Ba3ScNiO6 (R-3c) by PBE+U -> volume per atom 15.5 Å3/atom
Cs2LiSbCl6 (P4/mmm), ordered, space group P4/mmm, 33% unlike pairs by PET-OMat-S+D3(BJ) (machine-learned potential) -> volume per atom 30.1 Å3/atom
CdI2-type MgCl2 by LDA -> volume per atom 21.0 Å3/atom; vs experiment: volume = 22.68 Å³/atom (diffraction)
RuCo7 (Amm2) by GGA-PBE -> volume per atom 11.2 Å3/atom
LaMnBiO (P4/nmm), at 4 GPa by GGA-PBEsol -> volume per atom 19.9 Å3/atom
NbCrGe (P3m1) by SevenNet-l3i5 (machine-learned potential) (remark: doubtful: it relaxed to a cell whose proportions differ from the given one's by over 8%) -> volume per atom 15.7 Å3/atom
Fe4RhCo3 (P4/mmm) by GGA-PBEsol -> volume per atom 11.5 Å3/atom
anatase HfO2 by LDA -> volume per atom 13.6 Å3/atom; vs experiment: HfO2 (P21/c): volume = 11.53 Å³/atom (diffraction)